DFT results

Formula; Symmetry; Case; experiment; Theory; Result
cubic intermetallic NaIn; Pm-3m; -; NaIn (Fd-3m): volume 24.63 Å³/atom (diffraction); DFT-PBE; volume per atom 27.0 A^3/atom
trigonal Al2Ge2O5; P-3m1; using the Sc2Ge2O5 cell parameters; -; DFT-HSE06; theoretical band gap 1.58 eV